First-principles data

Calculations on SrCl2 (Pnnm) with HSE06 hybrid DFT yield a theoretical bandgap of 6.76 eV. Experiment gives SrCl2 (Fm-3m) a band gap of 7.5 eV (Cl K and L2).
Calculations on tetragonal PbCdSe2 (P4mm) (external pressure of 4 GPa) with DFT (PBEsol) yield a theoretical bandgap of 0.00 eV.
Calculations on orthorhombic Li3InO2 (Cmme) with SCAN yield a theoretical bandgap of 0.00 eV.
Calculations on monoclinic BiAl2Br (Cm) with PBE+D3(BJ) yield a theoretical bandgap of 0.29 eV.